DFT results

Formula  Space group  Case  Theory  Remark  Result  measured
GdZn₃  Pmmm  -  PBE  not the ground state  volume 20.1 Å³ per atom  -
Na₂CoTi₃O₈  R3  -  r2SCAN  -  net magnetic moment 0.00 μB per atom  -
rutile-type silicon(IV) oxide  -  -  LDA  -  mean electron effective mass 0.46 electron masses  SiO2 (amorphous): electron mass = 0.5 m_e (film, tunnelling effective mass, thermally grown thin oxide, Fowler-Nordheim tunnelling)
Ga₂PAs  Pmn2₁  +1% biaxial strain in the (001) plane  PBE+D3(BJ)  -  energy relative to the unstrained cell 1.598 meV/atom; mean in-plane stress, positive in tension 1.185 GPa  -
Pt₃PdGeSi₃  Pm  +1% uniaxial strain along [100]  PBE  -  density of states within about 0.2 eV of the Fermi level 0.235 states/eV per atom  -
Na3As-type trirubidium arsenide  P6₃/mmc  -1% biaxial strain in the (0001) plane  PBE  -  strain normal to the (0001) plane 0.365 %  -
Ni2Si  Fm-3m  -  PET-OMat-S (machine-learned potential)  without LO-TO splitting  highest zone-center phonon frequency 393 cm⁻¹  -
Ta₃TiC₄  Pm3̄m  -  MACE-MPA-0 (machine-learned potential)  -  bulk modulus 349 GPa  -
FeCoNi  Imm2  +1.5% uniaxial strain along [010]  MEAM (force field)  -  volume 11.4 Å³ per atom  -
Hf₂Pt₂Se₃S₅  -  freestanding sheet, +3% biaxial strain in its plane  HSE06@PBE  -  calculated smallest direct gap 2.200 eV  -
Bi₃SbTe₆  R3̄m  -  PBE+D3(BJ)  -  formation energy -0.20 eV per atom  -
GeSi2O6  C2  -2.25% biaxial strain in the (100) plane  PBE  -  longest distance from Si to its first shell of neighbours 1.646 Å; strain normal to the (100) plane 1.459 %  -
L12-ordered Au₃Cu  -  +1.5% biaxial strain in the (001) plane, other dimensions held  PBEsol  -  calculated band gap 0.00 eV  unstrained Au3Cu (ordered L1_2, Pm-3m): band gap = 0 eV (metallic, no gap)
ZrSiO4  F-43m  -  optB88-vdW  doubtful  hole mass (harmonic mean over directions) 2.051 m_e  -
Si₃H  -  freestanding sheet, +1% biaxial strain in its plane  HSE06  -  calculated band gap 1.48 eV  -
zinc blende ZnS  -  +2% biaxial strain in the (001) plane  Stillinger-Weber (force field)  -  energy relative to the unstrained cell 4.018 meV/atom; mean in-plane stress, positive in tension 1.651 GPa  -
MgMn₆Sn₆  P6/mmm  spins ferromagnetic  PBEsol  -  lattice constant a 5.362 Å; lattice constant c 8.798 Å; density 8.083 g/cm³; mean distance to the nearest neighbour 2.708 Å  MgMn6Sn6 (P6/mmm): a = 5.52, c = 9.043 Å (powder XRD)
LiC  Immm  +4.5% biaxial strain in the (001) plane, other dimensions held  MACE-MPA-0 (machine-learned potential)  -  energy relative to the unstrained cell 21.25 meV/atom; mean in-plane stress, positive in tension 5.258 GPa  -
hafnium(III) nitride (HfN)  P6₃/mmc  +0.5% biaxial strain in the (0001) plane  PW91  doubtful  mean Fermi velocity 4.749 10⁵ m/s  -
1T-titanium(IV) selenide  -  +2% biaxial strain in the (0001) plane, other dimensions held  r2SCAN+D3(BJ)  -  density of states within about 0.2 eV of the Fermi level 0.199 states/eV per atom; mean Fermi velocity 2.607 10⁵ m/s; energy relative to the unstrained cell 7.272 meV/atom; mean in-plane stress, positive in tension 2.723 GPa  -
TaW₆Mo  P2/m  -  PET-OMAD-S (machine-learned potential)  -  lowest optical phonon at the zone centre (negative if imaginary) 79.02 cm⁻¹  -
elemental selenium (Se)  C2/m  at 1.5 GPa  r2SCAN  doubtful: the k-mesh, or the interpolation on it, may be too coarse  density of states within about 0.2 eV of the Fermi level 0.099 states/eV per atom  -
CuGaOSe  P3m1  on the lattice of CuGaOTe  PBE  doubtful  mean Fermi velocity 3.280 10⁵ m/s  -
SrBi₂O₆  P3̄1m  +3% uniaxial strain along [0001]  MACE-MPA-0 (machine-learned potential)  -  lowest optical phonon at the zone centre (negative if imaginary) 80.35 cm⁻¹  -
TaWCo₄  F4̄3m  spins ferromagnetic  LDA  -  density of states within about 0.2 eV of the Fermi level 1.729 states/eV per atom; largest spin moment on one atom 0.000 μB  -
LuAl₂N₃  Immm  -  MACE-MPA-0 (machine-learned potential)  -  bulk modulus 229 GPa  -
SnSi₅  P3m1  -  LDA  -  formation energy 0.10 eV per atom  -
lead zirconate titanate 50/50 (Pb₂ZrTiO₆)  P4mm  -3% biaxial strain in the (001) plane, other dimensions held  HSE06  doubtful: it includes the strain energy of another functional's geometry  energy relative to the unstrained cell 13.22 meV/atom  -
ZrW₂N₃  I4/mmm  -  r2SCAN+D3(BJ)+SOC  -  calculated band gap 0.00 eV  -
moly disulfide (MoS₂)  -  freestanding sheet  non-SCC DFTB+LJ (tight binding)  without LO-TO splitting  highest zone-center phonon frequency 727 cm⁻¹  -
In₂GaAs₃  Imm2  +4.5% shear strain between [001] and [100]  PET-OMat-S (machine-learned potential)  without LO-TO splitting  highest zone-center phonon frequency 234 cm⁻¹  -
SnZrO3  R3m  +0.5% biaxial strain in the (0001) plane  PBE+D3(BJ)-ATM  without LO-TO splitting  highest zone-center phonon frequency 562 cm⁻¹  -